Simulation summary

## BaCuSeF (space group P4/nmm)
LDA results
electron band mass: 0.41 m0

## Na2GeMoN4 (space group I-4)
HSE06 results
electron band mass: 0.67 m0

## ordered Ca0.5Sr0.5Sc2O4 (space group P-31m)
r2SCAN results
electron band mass: 0.47 m0

## ordered Sn0.5Si0.5O2 (space group P312), +3% biaxial strain parallel to (0001)
mBJ results
electron band mass: 0.89 m0

## Pb3Be3S2Se4 (space group Cm), under uniaxial strain of +1.5% in the [010] direction
GLLB-SC results
remark: doubtful
electron band mass: 1.13 m0

## Ti2P2O9 (space group P21/c), ε = +1.6% along [010], all other strain components zero
r2SCAN results
remark: doubtful
electron band mass: 5.78 m0

## Al2WO6 (space group P-31m)
r2SCAN results
electron band mass: 1.73 m0

## PbMgSe2 (space group Pmc21)
r2SCAN results
electron band mass: 0.57 m0

## LiVSe2 (space group R3m), +0.75% biaxial strain parallel to (0001)
r2SCAN results
electron band mass: 1.01 m0

## C28H14O6 (space group P21/c), under 8 GPa pressure
rVV10 results
remark: doubtful: the cell isn't fully relaxed
electron band mass: 1.51 m0

## Li2ThBi2 (space group P-3m1), at 3 GPa
HSE06 results
electron band mass: 0.29 m0

## CsH5P2O8 (space group P-1), (100) biaxial strain, ε_∥ = +3%, ε_⊥ = 0
r2SCAN results
electron band mass: 0.51 m0

## C15H15N3O2 (space group P-1)
vdW-DF-C09 results
remark: doubtful
electron band mass: 4.81 m0

## HfTiMo2O10 (space group P-1)
r2SCAN+D3(BJ) results
electron band mass: 1.21 m0

## AlH3 (space group R-3c), under 15 GPa pressure
r2SCAN results
electron band mass: 0.35 m0

## Tl2NiCl5 (space group I4mm)
HISS results
electron band mass: 1.52 m0

## Pb3CdSSe3 (space group Imm2), under uniaxial strain of -1% in the [100] direction
r2SCAN+rVV10 results
remark: doubtful
electron band mass: 0.43 m0

## KNaCdSnS4 (space group I-4), +0.75% shear deformation between [100] and [001]
HSE06 results
electron band mass: 0.30 m0

## B3AlNP3 (space group Amm2)
PBEsol results
remark: doubtful: the gap is so narrow that the bands may be inverted
electron band mass: 0.34 m0

## B1 ZnO, ε = -1.5% along [111], all other strain components zero
TASK results
electron band mass: 0.25 m0
experimental value: unstrained ZnO (P63mc): electron mass = 0.3 m_e

## fcc Ar (space group Fm-3m), under 2 GPa pressure
rMGGAC results
electron band mass: 0.54 m0
experimental value: Ar (solid, Fm-3m) at ambient pressure: electron mass = 0.45 m_e (from Wannier series of CH3I impurity, impurity exciton spectra)

## Ga2ScB3N6 (space group P-62m), at the lattice parameters of Ga2AlB3N6
HSE06+D3 results
remark: doubtful
electron band mass: 1.35 m0

## ordered In0.5Ga0.5P (space group P3m1)
PBEsol results
electron band mass: 0.09 m0
experimental value: In0.5Ga0.5P (alloy, F-43m): electron mass = 0.092 m_e (film, optically detected cyclotron resonance)

## CsHg2AlTe4 (space group I222)
HSE06 results
electron band mass: 0.26 m0

## KAlS2 (space group C2)
PBEsol results
electron band mass: 0.37 m0

## C14H18Ag2Cl4N2 (space group C2/m)
TASK results
remark: doubtful
electron band mass: 2.06 m0

## ZnBr3 (space group C2)
PBEsol results
remark: doubtful
electron band mass: 1.39 m0

## Pb5SSe3Te (space group I4mm)
mBEEF results
electron band mass: 0.45 m0

## AgAuAl2O4 (space group P-6m2)
PBEsol results
electron band mass: 0.53 m0

## Pb4H6Cl10Si4 (space group P-1), at 1.5 GPa
rVV10 results
electron band mass: 0.50 m0

## Y2O2Te (space group I4/mmm), +1% biaxial strain in the (110) plane
vdW-DF-cx results
remark: doubtful
electron band mass: 1.93 m0

## ordered Al0.5In0.5N (space group P3m1)
r2SCAN results
electron band mass: 0.18 m0